First-principles data

Formula, Space group, Case, Method, Remark, Result, expt.
K₂Au₂Se₃S, #38, -, SevenNet-0 (machine-learned potential), -, B0 15 GPa, -
ZrPd₂, #139, keeping the TiPd₂ lattice, DFT (LDA), doubtful, mean Fermi velocity ⟨vF⟩ 3.936 10⁵ m/s, -
zinc-blende aluminum nitride, -, "[001], [110] shear strain component = +1.2%", MEAM (force field), -, strain energy per atom 0.459 meV per atom; shearing stress (τ) 1.179 GPa, -
Ti₂V₂Au, #139, -, MACE-MPA-0 (machine-learned potential), -, formation enthalpy -0.19 eV/atom, -
H4NF, P-43m, +4.5% shear strain between [110] and [001], DFT-PBEsol, without LO-TO splitting, maximum zone-center phonon frequency (no LO-TO splitting) 3067 cm-1, "unstrained H4NF (P63mc): highest zone-centre phonon 2876 cm⁻¹ (powder, Raman spectroscopy)"
VCo₃, #221, -, DFT-r2SCAN, -, electronic DOS in a window of about ±0.2 eV centered on the Fermi energy 0.640 states/eV per atom; mean Fermi velocity ⟨vF⟩ 3.142 10⁵ m/s, -
Sc₆CoNi₃Zn₂, #107, under biaxial strain of +1.6% in the (001) plane, TM, -, electronic DOS in a window of about ±0.4 eV centered on the Fermi energy 0.694 states/eV per atom, -
TaW₂Ge₆, #21, -, DFT-r2SCAN, -, λe-ph 0.486; electron mean free path at room temperature 4.221 nm, -